First-principles data

r2SCAN+D3(BJ) predicts that neutral V<sub>Se</sub> in LaAgOSe (No. 129) (32-site supercell) has a calculated max. energy gap near E<sub>F</sub> of 1.527 eV and a calculated HOMO-LUMO energy gap ΔE<sub>HL</sub> of 1.527 eV. GGA-PBEsol gives CoNi13Ge2 (P-6m2) a DOS within ~0.4 eV of E<sub>F</sub> of 1.294 states/eV per atom, a spin polarization ratio near the Fermi energy of -40.91 % and a largest local magnetic moment (spin contribution) of 1.816 μB. HISS predicts that a neutral Cu vacancy in LaPtCu4 (F-43m) (24-atom cell) has a DOS within ~0.4 eV of E<sub>F</sub> of 0.364 states/eV per atom. r²SCAN gives AgCu(100) (No. 129) (film thickness 8.5 Å) a specific surface energy of 1.32 J m⁻². LDA gives Mg<sub>5</sub>CdS<sub>6</sub>(010) (No. 12) (film thickness 16.6 Å) an E<sub>vac</sub> − E<sub>CBM</sub> of 3.84 eV. vdW-DF predicts that ScHfCuGa(110) (No. 216) (film thickness 6.9 Å) has a calculated bandgap energy of 0.00 eV. PET-OMat-S (machine-learned potential) predicts that Sb substituting for Sn (site 1 of 3) in HfSn3O8 (Cm) (1 in 9) has an energy of substitution of 1.12 eV. HSE predicts that Bi substituting for Hf (site 2 of 2) in HfSnO4 (Pmmm) (1 in 4) (remark: doubtful: the run may have ended in a false, metastable or unconverged electronic or spin state) has a calculated max. energy gap near E<sub>F</sub> of 1.487 eV, a M<sub>tot</sub> per cell of 0.000 μB and a largest local magnetic moment (spin contribution) of 0.000 μB. r²SCAN predicts that Y<sub>3</sub>Rh<sub>2</sub>Au<sub>3</sub> (No. 189) has a cell volume per atom of 20.7 Å³ per atom. GGA-PBEsol predicts that AcScTeO<sub>6</sub> (No. 149) (remark: without LO-TO splitting) has a top zone-centre optical mode of 674 cm⁻¹. MS2 gives GeCu<sub>2</sub>O<sub>4</sub> (No. 15) a largest local magnetic moment (spin contribution) of 0.695 μB. Experimentally, GeCu2O4 (I41/amd) has an ordered moment of 0.89 μB (for Cu, roughly, at 2 K, by neutron diffraction, on a powder). HSE gives the (100) surface plane of dicopper tin trisulfide (Cu<sub>2</sub>SnS<sub>3</sub>) (No. 36) (film thickness 17.0 Å) an E<sub>vac</sub> − E<sub>VBM</sub> of 5.54 eV. As measured, Cu2SnS3 (Cc) has an ionisation energy of 5.18 eV (powder, photoemission yield spectroscopy). HISS gives an ultrathin sheet of Ga<sub>2</sub>SnI<sub>6</sub> (No. 146) (4-layer-thick film) a calculated E<sub>g</sub>^dir of 3.030 eV and an orientationally averaged effective hole mass (harmonic average) of 5.678 m_e. SOGGA predicts that La2Ni2Ga (Cmmm) has a DOS within ~0.4 eV of E<sub>F</sub> of 0.784 states/eV per atom. GGA-PBEsol predicts that a (100)-oriented film of RuIn<sub>3</sub> (thickness: approx. 10 Å) has an a-axis lattice constant of 6.983 Å, a unit-cell edge length b of 7.235 Å, a mean NN distance of 2.656 Å and a thickness between the outermost atoms of 8.858 Å. r²SCAN gives CoGaGe (No. 216) an enthalpy of formation of -0.07 eV per atom. r²SCAN gives Cr<sub>3</sub>Si<sub>4</sub>(110) (No. 139) (film thickness 4.3 Å) a mean NN distance of 2.354 Å, a slab thickness between the outermost nuclei of 2.401 Å and a shortest interatomic distance of 2.136 Å. r2SCAN+SOC predicts that a neutral C vacancy (next to 3 Hf and 3 Sc) in Sc3HfC2S2 (P3m1) (32-atom cell) has a DOS within ~0.4 eV of E<sub>F</sub> of 0.280 states/eV per atom. r²SCAN gives MgHN(110) (No. 40) (film thickness 8.8 Å) an E<sub>vac</sub> − E<sub>VBM</sub> of 4.74 eV. GGA-PBEsol predicts that Ni<sub>Fe</sub> in molybdenum iron boride (Mo<sub>2</sub>FeB<sub>2</sub>) (No. 127) (1 in every 6 substituted) has an a-axis lattice constant of 5.694 Å, a c-axis length of 3.145 Å, a ⟨d<sub>NN</sub>⟩ (dopant site, 4-fold coordination) of 2.300 Å and a per-atom volume change ΔV/V<sub>0</sub> of -0.057 %. r²SCAN gives Nb<sub>Te</sub> in AuCuTeSe<sub>3</sub> (No. 11) (1 in every 4 substituted) an a-axis lattice constant of 4.286 Å, a unit-cell edge length b of 7.868 Å, a c-axis length of 8.710 Å, a ⟨d<sub>NN</sub>⟩ (dopant site, 3-fold coordination) of 2.513 Å and a per-atom volume change ΔV/V<sub>0</sub> of -1.111 %. HSE predicts that Co<sub>3</sub>Ga<sub>4</sub> (No. 12) has a calculated bandgap energy of 0.00 eV. LDA gives Pd<sub>Au</sub> in Au<sub>12</sub>Ge (No. 204) (1 in every 24 substituted) (remark: doubtful: it includes the strain energy of another functional's geometry) an energy of substitution of -0.40 eV. GGA-PBEsol gives SrRuZnP (P4/nmm) a softest optical mode frequency at q = 0 (negative if unstable) of 40.77 cm⁻¹. HSE predicts that Hf<sub>2</sub>Zr<sub>2</sub>VN<sub>5</sub> (No. 12) has a magnetization M of 0.16 μ_B/atom. LDA gives the (10-10) surface of CoAl6Ge2 (P-62m) (23.0 Å film) a work function of 4.18 eV. GGA-PBEsol predicts that CsK<sub>3</sub>Hf<sub>4</sub>Te<sub>8</sub> (No. 160) has a DOS within ~0.4 eV of E<sub>F</sub> of 0.444 states/eV per atom and an energy relative to the composition-weighted average of KHfTe<sub>2</sub> and CsHfTe<sub>2</sub> in their R3m forms of 7.346 meV atom⁻¹. HSE gives Na substituting for Si (site 2 of 2) in α-Si3N4 (P31c) (1 in 24) (remark: doubtful: the cell isn't fully relaxed) a calculated max. energy gap near E<sub>F</sub> of 4.051 eV, a calculated HOMO-LUMO energy gap ΔE<sub>HL</sub> of 1.022 eV, a M<sub>tot</sub> per cell of 3 μB and a largest local magnetic moment (spin contribution) of 0.565 μB. In experiments on undoped Si3N4 (P31c), the optical gap is 5.6 eV (powder, diffuse reflectance edge). HSE predicts that TiWN2 (P3m1) has a DOS within ~0.4 eV of E<sub>F</sub> of 0.449 states/eV per atom. BEEF-vdW gives neutral V<sub>Cu</sub> in CuSn<sub>2</sub>GaO<sub>4</sub> (No. 12) (32-atom cell, chemical potentials of the pure elements) (remark: doubtful: it includes the strain energy of another functional's geometry) a ΔE<sub>f</sub> of 1.02 eV. r2SCAN+D3(BJ) predicts that Zr<sub>4</sub>CN<sub>3</sub> (No. 123) has a DOS within ~0.4 eV of E<sub>F</sub> of 0.285 states/eV per atom. r²SCAN gives AuAg<sub>5</sub>(110) (No. 123) (film thickness 8.2 Å) (remark: doubtful) a DOS within ~0.2 eV of E<sub>F</sub> of 0.306 states/eV per atom.